Computed values

Crystal, Symmetry, Case, experiment, Method, Remark, Cell volume per atom [Å³ per atom]
trigonal LaLuO₆Y₂, No. 156, -, -, TM, -, 14.0
sulvanite-type copper vanadium telluride, -, -, -, TM, -, 24.3
triclinic Al₂AsGaInPSb₂, No. 1, -, -, DFT (LDA), -, 25.7
monoclinic Mg₃STe₂, No. 9, +1.5% equibiaxial strain in (001), -, DFT (LDA), -, 29.0
L12 NiPt₃, -, -, -, DFT-HSE06, doubtful, 14.4
tetragonal MoPd₄W, No. 123, -, -, DFT-r2SCAN, -, 15.0
L12 CrPd3, Pm-3m, -1.5% uniaxial strain along [001], -, DFT-r2SCAN, -, 14.7
orthorhombic copper monotelluride, -, -, volume 21.37 Å³/atom (diffraction), HSE06+D3(BJ), -, 20.4
vacancy-ordered double perovskite cesium hafnium bromide, No. 225, -, -, DFT-r2SCAN, -, 36.6
MgCdZnO3, P3m1, at 10 GPa, -, WC, -, 12.3
wurtzite indium nitride, No. 186, -, volume 15.39 Å³/atom (diffraction), DFT-PBEsol, -, 15.5
rhombohedral AlN₄ScY₂, No. 166, -, -, DFT-r2SCAN, -, 12.2